DFT results

La3Ti2Ge2Si2N11 (P42bc)
functional: r2SCAN meta-GGA
cell volume per atom: 14.0 Å³ per atom

Ti4Be5Si3 (P2/m)
functional: r2SCAN meta-GGA
shear modulus: 151 GPa
Young's modulus E: 341 GPa

Cu2MgO4 (P2/c)
functional: r2SCAN meta-GGA
cell volume per atom: 10.9 Å³ per atom

Nb2AlC MAX phase (P6_3/mmc), spin-orbit: if heavy
functional: r2SCAN meta-GGA
r2SCAN square-wire resistivity ρ (w = 8 nm, T = 300 K, any SOC correction included): 20.5 μΩ cm

aluminum fluoride (Fd-3m), temperature: 300
functional: r2SCAN meta-GGA
lattice thermal conductivity κ_L in the c direction at 300 K from the phonon BTE with the r2SCAN functional: 13.97 W m-1 K-1
expt.: AlF3 (phase not stated): thermal conductivity 0.31 W/(m K) (cross-plane, 0.194-0.544 um film on sapphire)

Cs2MgGeTe4 (Fddd)
functional: r²SCAN+rVV10
shear modulus: 6 GPa
Young's modulus E: 16 GPa

BaMg4Cd2 (P4_2/mnm)
functional: r2SCAN meta-GGA
shear modulus: 16 GPa
Young's modulus E: 41 GPa

KIn2PTe2 (P-4m2)
functional: r²SCAN+rVV10
shear modulus: 15 GPa
Young's modulus E: 40 GPa

BiWO2 (P2/c)
functional: Meep, on r²SCAN
WGP ER (λ = 365 nm): 19.5 dB
pass-axis transmittance of the wire grid at 365 nm: 65 %

ZnSb2 (P41212), temperature: 300
functional: r2SCAN meta-GGA
κ_L along the highest-κ direction at 300 K (r2SCAN, BTE): 7.07 W m-1 K-1
average lattice thermal conductivity κ_L at 300 K without isotope scattering (Boltzmann transport equation, r2SCAN): 6.52 W m-1 K-1
proportion of heat-carrying phonon scattering due to four-phonon interactions in an r2SCAN BTE calculation at 300 K: 8.4 %
MFP below which phonons contribute 50% of κ_lat at 300 K (r²SCAN, BTE): 185.1 nm
κ_ph,a (300 K, r2SCAN BTE): 7.07 W m-1 K-1
κ_lat,b (300 K, BTE, r2SCAN): 7.07 W m-1 K-1

CaMnSiS4 (I222)
functional: HSE06 hybrid DFT
theoretical minimum direct band gap: 3.65 eV

chalcopyrite magnesium silicon phosphide (I-42d)
functional: HSE06 hybrid DFT
theoretical minimum direct band gap: 2.00 eV
expt.: band gap 2.34 eV (chalcopyrite, UV-vis-NIR transmittance)

RuPo2 (Pa-3), temperature: 600, bands: hse06, doping: 21
functional: Boltzmann transport with scattering in proportion to the density of states (r²SCAN's bands fitted to HSE06's, with spin-orbit coupling)
thermoelectric power for 10²¹ holes/cm³ at 600 K assuming a relaxation time inversely proportional to the density of states: 94 uV/K

LuY6SbSe7 (F-43m)
functional: r2SCAN meta-GGA
hyperbolic bandwidth: 0.00 eV
metric chroma (C*): 21
L*: 39
CIELAB a*: 10
CIELAB yellow-blue coordinate b*: -19
minimum plasma energy over polarizations: 3.68 eV

AgHg2AlTe4 (I-42m), temperature: 300, bands: hse06, carriers: holes, doping: 19
functional: perturbation theory (r²SCAN)
AMSET input high-frequency relative permittivity: 10.5

Cu4TiSe4 (P-43m), temperature: 300, bands: hse06, carriers: electrons, doping: 19
functional: AMSET without the carriers' screening of phonons (r²SCAN's bands fitted to HSE06's, with spin-orbit coupling)
Seebeck coefficient calculated with AMSET at 300 K and an electron concentration of 10¹⁹ cm⁻³: -591 uV/K
n-type PF_max at 300 K calculated with AMSET: 46.6 μW/(cm K²)
(S²σ)_max along the best-performing axis (n-type, T = 300 K, AMSET): 46.6 μW/(cm K²)
AMSET n-type PF_best/PF_worst at 300 K and the optimal doping for the best axis: 1.0
maximum n-type thermoelectric figure of merit at 300 K for an assumed κ_L: 0.94